{"formula": "Co2ClI5", "sg": "Amm2, #38", "xc": "rev-vdW-DF2", "calculated lowest direct bandgap [eV]": 0.411}
{"formula": "Ni2SnSb (nickel tin antimonide)", "sg": "P-6m2, #187", "xc": "DFT-PBEsol", "compression modulus [GPa]": 132}
{"formula": "Zr2N2BrI", "sg": "Pmm2, #25", "xc": "rev-vdW-DF2", "V/N [A^3/atom]": 22.9}
{"formula": "Ag3BiSe4 (silver bismuth selenide)", "sg": "I-42m, #121", "case": "ε_biax = +1.2% in the (001) plane", "xc": "PET-MAD-S 1.6 (machine-learned potential)", "V/N [A^3/atom]": 28.6}
{"formula": "Hf2ZrSn2S10 (hafnium zirconium tin sulfide)", "sg": "P-3m1, #164", "xc": "HSE06+D3(BJ)", "calculated energy band gap [eV]": 1.85}
{"formula": "quaternary Heusler SnCoRhMn", "sg": "F-43m, #216", "measured": "saturation moment per atom 1.208 μB (5 K, SQUID magnetometry)", "xc": "DFT-r2SCAN", "net spin moment [μB per atom]": 1.29}
{"formula": "Zn2Cd2SSeTe2", "sg": "Amm2", "case": "-1.6% biaxial strain in the (001) plane", "xc": "PBEsol+D3(BJ)", "remark": "doubtful: the differences between the cells may be largely numerical noise or rounding", "hole conductivity effective mass (directional harmonic mean) [m_e]": 0.177}
{"formula": "AgZnVO4 (silver zinc vanadium oxide)", "sg": "I-4, #82", "xc": "CHGNet 0.3.0 (machine-learned potential)", "remark": "without LO-TO splitting", "maximum zone-center phonon frequency (no LO-TO splitting) [cm-1]": 759}